Calculated properties

vdW-DF-cx predicts that ZrTi3Si4 (zirconium titanium silicide) [Pm] has an E_form of -0.84 eV/atom.
rev-vdW-DF2 predicts that Ga2BiBr (gallium bismuth bromide) [P-6m2] has a density of states within about 0.2 eV of the Fermi energy of 0.260 states/eV per atom.
PET-OMat-S+D3(BJ) (machine-learned potential) gives ScGaO3 [P63/mmc] a volume per atom of 11.2 Å³ per atom.
HSE06@PBE predicts that beta-Sn3N4 [P63/m] has a calculated band-gap energy of 1.31 eV. When Sn3N4 (γ, spinel, Fd-3m) is measured, the band gap is 1.6 eV (direct, approximate).
DFT (PBE) predicts that Fe2NiNO [I4mm] (-1.6% biaxial strain in the (100) plane) has a cell parameter along the c axis of 12.90 Å, a calculated density of 6.616 g/cm3, an avg. NN distance rNN of 1.923 Å, a shortest Fe nearest-neighbour distance of 1.981 Å, a maximum distance from Fe to its first-shell neighbors of 2.087 Å and an out-of-plane strain normal to (100) of 1.543 %.
DFT (PBEsol) predicts that LiZrPt2 intermetallic [Fm-3m] (at 4 gigapascals) has a volume per atom of 15.6 Å³ per atom.
DFT (PBE) gives TaWCSi [R3m] (biaxially strained by +1% in the (0001) plane) a density of states within about 0.2 eV of the Fermi energy of 0.727 states/eV per atom, a mean Fermi speed of 4.112 10⁵ m/s, a strain energy per atom of 1.789 meV per atom and an average in-plane stress (σxx + σyy)/2 (tensile > 0) of 2.219 GPa.
PBEsol+U gives MgTiO3 (magnesium titanium oxide) [R-3] (in the MnTiO3 lattice) (remark: doubtful) a conduction-band effective mass of 3.44 m0.
PET-OMat-S (machine-learned potential) gives CdMn2SnO6 (cadmium manganese tin oxide) [P-3m1] a volume per atom of 12.5 Å³ per atom.
PW91+U predicts that CuAlSiSe4 [I-4] (biaxially strained by +1.5% in the (001) plane) has a calculated Eg^dir of 1.945 eV.
r2SCAN meta-GGA gives CaGe6N8 [Imm2] a calculated Eg^dir of 3.669 eV.
PW91 gives HfZr2TiO8 (hafnium zirconium titanium oxide) [Cm] a hole effective mass mh* harmonically averaged over directions of 3.504 m0.
HSE06@PBE gives Cs2Pb2Cl3Br3 [P-4m2] ((001) in-plane biaxial strain of +2%, no out-of-plane cell relaxation) a calculated band-gap energy of 2.34 eV. In experiments on unstrained CsPbBr1.5Cl1.5 (alloy, Pnma), the band gap is 2.72 eV.
DFT (PBEsol) gives GeHf3O8 [P2/m] a calculated Eg^dir of 2.429 eV.
MACE-MPA-0 (machine-learned potential) gives YBaCuFeO5 [P4mm] (uniaxial [001] strain of +1.5%) (remark: doubtful: it relaxed to a cell whose proportions differ from the given one's by over 8%) a strain energy per atom of 0.802 meV per atom and a σ_uniaxial (tensile > 0) of 1.262 GPa.
HSE06@PBE predicts that a sheet of SnO2 has an electron affinity (EA) of 5.56 eV.
HSE06@PBE predicts that Cd3Zn3S5Se [P3m1] (+2% uniaxial strain along [11-20]) has a calculated band-gap energy of 2.16 eV.
PBE+D3 gives Cd6S2SeTe3 [Cm] (biaxially strained by -1% in the (001) plane) a calculated band-gap energy of 0.59 eV.
DFT (PBEsol) gives an atomically thin sheet of Zn2PBr (uniaxially strained by -1.5% along a shortest lattice vector) (remark: doubtful) an electron affinity (EA) of 4.01 eV.
DFT (PBE) gives CdSnO3 (cadmium tin oxide) [Cm] a cell parameter a of 13.55 Å, a unit cell dimension b of 3.339 Å, a cell parameter along the c axis of 6.849 Å, a calculated density of 6.226 g/cm3, an avg. NN distance rNN of 2.056 Å and a conventional-cell β of 106.1 degrees. In the lab, CdSnO3 (perovskite type, Pnma) shows a density of 7.615 g/cm³ (X-ray cell volume).
DFT (PBE) gives an atomically thin sheet of CoTe2 (cobalt telluride) (biaxial in-plane strain ε = +2%) an electron work function of 4.97 eV.
rev-vdW-DF2 gives MgGeO2 [P4mm] an E_form of -1.82 eV/atom.
GW (G0W0 from PBE) predicts that ZB InP (uniaxial [110] strain of -0.5%) has a calculated Eg^dir of 1.269 eV. When unstrained InP (zincblende, F-43m) is measured, the band gap is 1.34 eV (300 K).
DFT (PBE) gives AgNiCu2 intermetallic [P4mm] a volume per atom of 13.1 Å³ per atom.
CHGNet 0.3.0 (machine-learned potential) predicts that tetragonal La2CoO4 [I4/mmm] has a B0 of 107 GPa.
PBE+D3 predicts that ThCr2Si2-type BaCu2S2 has a lowest zone-centre optic mode frequency (negative when imaginary) of 79.52 cm-1.
DFT-LDA gives Mg6GaSb (magnesium gallium antimonide) [Pmm2] (in the Ag6GaSb lattice) a density of states within about 0.2 eV of the Fermi energy of 0.368 states/eV per atom.
DFT (PBEsol) predicts that SnGeO4 [P21/c] has a volume per atom of 9.9 Å³ per atom.
DFT (PBE) gives Ti3PtS8 (titanium platinum sulfide) [R-3m] a volume per atom of 19.9 Å³ per atom.
PBEsol+D3(BJ) predicts that Sn2PbSi (tin lead silicide) [Pmm2] (biaxially strained by +1.5% in the (001) plane) (remark: doubtful) has a density of states within about 0.2 eV of the Fermi energy of 0.140 states/eV per atom.
RPBE gives rock-salt ZnO [Fm-3m] (biaxially strained by +0.8% in the (001) plane) a conduction-band effective mass of 0.20 m0. Measurements on unstrained ZnO (hexagonal, P63mc) find an electron mass of 0.27 m_e (300 K).
HSE06@PBE predicts that 2H-SiC ((0001) in-plane biaxial strain of +1.5%, no out-of-plane cell relaxation) has a calculated Eg^dir of 4.878 eV. Measurements on unstrained SiC (3C, F-43m) find a smallest direct gap of 6.0 eV (298 K).